In experiments on ZnV2O6 (C2), the volume is 11.07 Å³/atom (diffraction). At the r²SCAN level, brannerite-type ZnV2O6 in C2/m shows an average volume per atom of 11.1 A^3/atom.
Experimentally, Y2Ni7 (R-3m) has a saturation moment per atom of 0.06244 μB (3-layer polytype, polycrystal, 5 K, magnetisation to 9 T). At the r²SCAN level, Y2Ni7 in R-3m (remark: the magnetic order is undecided) shows a magnetic moment of 0.19 μB/atom.
At the r2SCAN+rVV10 level, CrSiS3 in R-3 shows a mass per unit volume of 3.11 g/cc, an energy above the convex hull of competing phases of 24 meV/atom and a cohesive energy of 4.39 eV per atom.
When CoSi (P213) is measured, the density is 6.582 g/cm³ (X-ray). At the r²SCAN level, B20 CoSi in P213 shows a mass per unit volume of 6.88 g/cc, an energy above the convex hull of competing phases of -104 meV/atom, a cohesive energy of 5.16 eV per atom and a DOS(EF) of 0.14 per eV per atom.
According to GGA-PBEsol, ZrFeAl in Amm2 has an average phonon-limited current spin polarization of -2 %, a highest spin polarisation of the phonon-limited conductivity along any direction of 11 %, a magnitude of the average transport spin polarization (electron–phonon scattering only) of 2 % and a phonon-limited electrical resistivity at room temperature in the lowest-resistivity direction of 111.46 μΩ-cm.
According to r2SCAN+rVV10, Tl2GeTe5 in P4/mbm has a shear modulus G of 13 GPa and a Young's modulus (Y) of 32 GPa.
At the r2SCAN+rVV10 level, hexagonal La2O3 in P-3m1 shows a shear modulus G of 46 GPa and a Young's modulus (Y) of 122 GPa.
According to phonons at Γ and the response to a field (r2SCAN+rVV10), HgZn2Te3 in Cc has a DC dielectric constant specified in the AMSET settings of 13.4 and an effective POP energy of 16 meV.
At the r²SCAN level, Ca3ZnO4 in P63mc shows a shear modulus G of 30 GPa and a Young's modulus (Y) of 82 GPa.
According to r²SCAN, Ga2TeS2 in I41md has a r2SCAN full-QHA average linear CTE at room temperature of 9.5 10⁻⁶/K and a proportion of the positive part of the thermal expansion coefficient α at room temperature cancelled by phonons with Grüneisen parameter γ < 0, from the r2SCAN functional of 2 %.
At the HSE level, orthorhombic PrGaO3 shows an E_form of -2.74 eV per atom.
According to r²SCAN, the (10-1) surface of Cu2MoO5 in C2/m has an IP of 6.65 eV.
At the r²SCAN level, the (0 1 0) surface of Sc2HfS4 in Cmmm shows a work function Φ of 4.01 eV.
According to MPB, on r2SCAN with the gap of HSE06, Mg3CdO4 in Pm-3m has a minimum wavelength for anomalous GVD in a waveguide of 657 nm.
According to HSE, γ-Ca2SiO4 in Pnma has a computed minimum direct band gap of 6.07 eV.
According to r²SCAN, the (1 0 0) surface of CaIn5O8 in F-43m has a work function Φ of 3.82 eV.